Simulation summary

Q: What does DFT (PBEsol) give for alpha-cristobalite silicon(IV) oxide (+1% uniaxial deformation along [110])?
A: The volume is 12.8 Å³/atom.
Experiment gives unstrained SiO2 (P41212) a volume of 14.11 Å³/atom (10 K, diffraction).